Crystal	Symmetry	System	experimental value	Theory	Remark	Result
SrGa₂O₄	P2₁/c	-	-	HSE06+D3	of the electrons alone, at long wavelengths	index of refraction 1.75; refractive index anisotropy (Δn) 0.0382
trirutile-type NiTa₂O₆	-	-	static permittivity 25 (ceramic, at microwave frequency)	r2SCAN+rVV10, with HSE06's ε∞	-	ε(0) 28.5
Ni₃S₂	R32	-	formation enthalpy -202.9 kJ/mol (298 K)	HSE06 hybrid DFT	-	ΔEf -0.38 eV/atom
BiTeI	P3m1	using r2SCAN+D4 cell and atomic positions	-	r2SCAN meta-GGA	of the electrons alone, at long wavelengths	index of refraction 3.19; refractive index anisotropy (Δn) 0.809
L21 Ru₂MnGa	-	-	-	HSEsol	-	cell volume per atom 13.0 A^3/atom
PbHfO3	Pbam	-	static permittivity 120 (powder, dielectric measurement at room temperature)	DFT (PBE)	-	ε(0) 106.0
AgBiP₂S₆	P1̄	-	volume 21.67 Å³/atom (293 K, diffraction)	vdW-DF-cx	-	cell volume per atom 21.4 A^3/atom
Ca2Fe2O5	Pnma	-	volume 12.38 Å³/atom (diffraction)	BLYP	-	cell volume per atom 13.0 A^3/atom
Ag₇PbP₃S₁₂	P2₁/c	-	-	OFR2	-	lattice constant a 10.770 Å; lattice constant b 9.769 Å; c 21.160 Å; unit-cell angle β 119.02 deg
ScOs₂	P6₃/mmc	-	-	RPBE	-	Os spin magnetic moment ms 0.00 μ_B
Li₂In₂GeSe₆	Cc	-	band gap 2.3 eV (powder)	vdW-DF3-opt2	-	calculated Eg 1.08 eV
rocksalt LaS	-	-	formation enthalpy -456 kJ/mol (298 K)	BEEF-vdW, with its ensemble's spread	-	ΔEf -2.18 eV/atom
gamma-CuBr	F-43m	-	a = 5.691 Å (sphalerite, 298 K)	r2SCANh	-	lattice constant a 5.670 Å
KInS₂	C2/c	-	-	PBE0	-	ΔEf -1.09 eV/atom
LaIr₂	Fd3̄m	-	-	DFT (PBE)	-	ΔEf -0.71 eV/atom
ferrosilite (FeSiO₃)	Pbca	-	shear modulus 52 GPa (295 K, Voigt-Reuss-Hill average of measured elastic constants), Poisson's ratio 0.28 (295 K, Voigt-Reuss-Hill average of measured elastic constants)	r2SCAN meta-GGA	-	shear modulus (isotropic average) 52.3 GPa; polycrystalline Young's modulus E 131 GPa; isotropic transverse contraction ratio 0.250; C11 147 GPa; C12 58.5 GPa; C13 32.2 GPa
InPS₄	I4̄	-	-	BEEF-vdW	-	ΔEf -0.39 eV/atom
LiCaAlF₆ (LiCAF)	-	-	a = 4.996, c = 9.636 Å (LiCaAlF6 type)	HSEsol	-	lattice constant a 4.963 Å; c 9.605 Å
CrS	C2/c	-	formation enthalpy -155.65 kJ/mol (monoclinic, 298 K)	MS2	-	ΔEf -0.67 eV/atom
Sc₅Pb₃	P6₃/mcm	-	-	HSE06 hybrid DFT	-	total magnetic moment per atom 0.00 μ_B/atom
1T-TiSe2	P-3m1	-	-	vdW-DF-cx	-	ΔEf -1.15 eV/atom
SmBiW₂O₉	Pnma	-	-	BLYP	-	ΔEf -2.46 eV/atom
trirutile ZnSb₂O₆	-	-	-	HSE06, corrected for spin-orbit coupling	-	ΔEf -1.44 eV/atom
MoSi2-type OsAl₂	-	-	a = 3.162, c = 8.302 Å (MoSi2 type)	PBE0	-	lattice constant a 3.151 Å; c 8.296 Å